Formula, Space group, System, measured, Theory, Volume [Å³/atom]
ordered Mg₀.₅Zn₀.₅Cl₂, I4₁/amd, -, -, PET-MAD-S 1.6 (machine-learned potential), 20.6
LaY₃O₆, R3, -0.5% biaxial strain in the (0001) plane, -, CHGNet 0.3.0 (machine-learned potential), 15.6
ordered Mg₀.₃₇₅Zn₀.₆₂₅O, Pm, +1% biaxial strain in the (001) plane, -, WC, 12.4
V₂C (divanadium carbide), Fd3̄m, -, V2C (Pbcn): volume = 10.99 Å³/atom (diffraction), r²SCAN, 10.9